{"compound": "Cd₅PbS₂Se₄", "space_group": "Cm, #8", "method": "GW (G₀W₀@r2SCAN)", "calculated largest Eg near the Fermi energy [eV]": 1.696, "calculated ε(lowest unoccupied) − ε(highest occupied) [eV]": 1.696}
{"compound": "Rb2CaZn2S4", "space_group": "C2/m", "system": "neutral S vacancy (3-fold site), 36-atom cell", "method": "GW (G₀W₀@HSE06)", "calculated largest Eg near the Fermi energy [eV]": 3.444, "calculated ε(lowest unoccupied) − ε(highest occupied) [eV]": 3.444}
{"compound": "AlInZnTe₄", "space_group": "I4̄, #82", "system": "Pb substituting for In (Pb_In), 1 of 8 replaced", "method": "r2SCAN", "remark": "doubtful: the moment doesn't fit the electron count, so bands are partly filled on this k-mesh", "calculated largest Eg near the Fermi energy [eV]": 0.722, "calculated ε(lowest unoccupied) − ε(highest occupied) [eV]": 0.000}
{"compound": "hexagonal perovskite NiBaO₃", "system": "Be substituting for Ni (Be_Ni), 1 of 6 replaced", "method": "PBEsol", "calculated largest Eg near the Fermi energy [eV]": 0.972, "calculated ε(lowest unoccupied) − ε(highest occupied) [eV]": 0.000}
{"compound": "Al2B4N5P", "space_group": "P1", "system": "C substituting for N (site 2 of 3), 1 in 15", "method": "CAM-B3LYP", "remark": "doubtful: the moment doesn't fit the electron count, so bands are partly filled on this k-mesh", "calculated largest Eg near the Fermi energy [eV]": 2.617, "calculated ε(lowest unoccupied) − ε(highest occupied) [eV]": 0.000, "net magnetic moment of the simulation cell (spin only) [μB]": 0.750, "maximum spin magnetic moment on a single atom [μB]": 0.284}
{"compound": "MnBi2S4", "space_group": "C2/m", "system": "neutral S-on-Mn antisite (site 1 of 2), 28-atom cell", "method": "HSE06", "remark": "not the ground state", "calculated largest Eg near the Fermi energy [eV]": 0.650, "calculated ε(lowest unoccupied) − ε(highest occupied) [eV]": 0.315, "net magnetic moment of the simulation cell (spin only) [μB]": 13, "maximum spin magnetic moment on a single atom [μB]": 4.504}
{"compound": "Mg₂PN₃", "space_group": "Cmc2₁, #36", "system": "In substituting for P (In_P), 1 of 8 replaced", "method": "HSE06", "calculated largest Eg near the Fermi energy [eV]": 3.031, "calculated ε(lowest unoccupied) − ε(highest occupied) [eV]": 0.927, "net magnetic moment of the simulation cell (spin only) [μB]": 2, "maximum spin magnetic moment on a single atom [μB]": 0.487, "experimental value": "undoped Mg2PN3 (Cmc21): band gap = 5.3 eV (powder, N K-edge X-ray emission and absorption spectroscopy)"}
{"compound": "AlZn5SeTe5", "space_group": "P1", "system": "far pair", "method": "r2SCAN+D4", "calculated largest Eg near the Fermi energy [eV]": 1.526, "calculated ε(lowest unoccupied) − ε(highest occupied) [eV]": 0.000}
{"compound": "Mg6ZrS8", "space_group": "I4/mmm", "system": "P substituting for S (6-fold site), 1 in 16", "method": "HSE06", "remark": "doubtful", "calculated largest Eg near the Fermi energy [eV]": 1.966, "net magnetic moment of the simulation cell (spin only) [μB]": 1, "maximum spin magnetic moment on a single atom [μB]": 0.300}
{"compound": "CsLi2H3O3", "space_group": "P21/m", "system": "P substituting for O (site 2 of 3), 4.17% P", "method": "r2SCAN", "remark": "doubtful: it relaxed to a cell whose proportions differ from the given one's by over 8%", "calculated largest Eg near the Fermi energy [eV]": 2.537, "calculated ε(lowest unoccupied) − ε(highest occupied) [eV]": 1.000}
{"compound": "Rb2In2As2O", "space_group": "C2/m", "system": "N substituting for O, 1 in 4", "method": "HSE06", "calculated largest Eg near the Fermi energy [eV]": 1.155, "calculated ε(lowest unoccupied) − ε(highest occupied) [eV]": 1.155, "net magnetic moment of the simulation cell (spin only) [μB]": 1, "maximum spin magnetic moment on a single atom [μB]": 0.560}
{"compound": "SnHfSrRaO₆", "space_group": "F4̄3m, #216", "system": "La substituting for Ra (La_Ra), 1 of 4 replaced", "method": "HSE06", "calculated largest Eg near the Fermi energy [eV]": 5.326, "calculated ε(lowest unoccupied) − ε(highest occupied) [eV]": 0.000}